With HSE06, we obtain for Si2CS2 in I-4m2, #119 a calculated E_g^dir of 2.03 eV, a ρ of 2.36 g cm⁻³ and a decomposition energy ΔE_d (compound minus competing phases) of 128 meV/atom.
Calculations on BaRb5CsSi8O20 in Pm, #6 with HSE06 yield a calculated E_g^dir of 5.92 eV and a calculated fundamental gap including spin–orbit effects of 5.78 eV.
Calculations on In2Na2Sb7As in P21/m, #11 with HSE06 yield a calculated E_g^dir of 0.84 eV.
With HSE06, we obtain for BaGe2O5 in Cmce a calculated E_g^dir of 3.97 eV, a calculated fundamental gap including spin–orbit effects of 3.97 eV, a ρ of 6.12 g cm⁻³ and a decomposition energy ΔE_d (compound minus competing phases) of 59 meV/atom.
With HSE06, we obtain for NbMn3O8 in P2, #3 a calculated E_g^dir of 2.38 eV, a ρ of 5.39 g cm⁻³ and a decomposition energy ΔE_d (compound minus competing phases) of 48 meV/atom.
Calculations on FeCsF6 in R-3, #148 with r2SCAN+U yield a calculated E_g^dir of 2.67 eV.
Calculations on SnHg2SiP4 in I-4, #82 with r2SCANh yield a calculated E_g^dir of 1.29 eV, a calculated fundamental gap including spin–orbit effects of 1.28 eV, a ρ of 6.05 g cm⁻³ and a decomposition energy ΔE_d (compound minus competing phases) of 8 meV/atom.
With r2SCAN+U+rVV10, we obtain for Cu2MgO3 in Pmmn a calculated E_g^dir of 2.09 eV. Measurements on it find a band gap of 1.0 eV.
With HSE06, we obtain for Fr2CsH3 in P-3m1 a calculated E_g^dir of 2.94 eV.
With HSE06, we obtain for cubic ZrO2 in Fm-3m a calculated E_g^dir of 5.40 eV. In the lab, ZrO2 (monoclinic, P21/c) shows a smallest direct gap of 5.3 eV (electron energy loss spectroscopy).
Calculations on Sr3Li4Ge2N6 in C2/m, #12 with HSE06 yield a calculated E_g^dir of 3.35 eV, a ρ of 4.41 g cm⁻³ and a decomposition energy ΔE_d (compound minus competing phases) of 34 meV/atom.
Calculations on Al3GaLiP3Se2 in Cmc21, #36 with r2SCANh yield a calculated E_g^dir of 2.83 eV, a calculated fundamental gap including spin–orbit effects of 2.80 eV, a ρ of 3.17 g cm⁻³ and a decomposition energy ΔE_d (compound minus competing phases) of 23 meV/atom.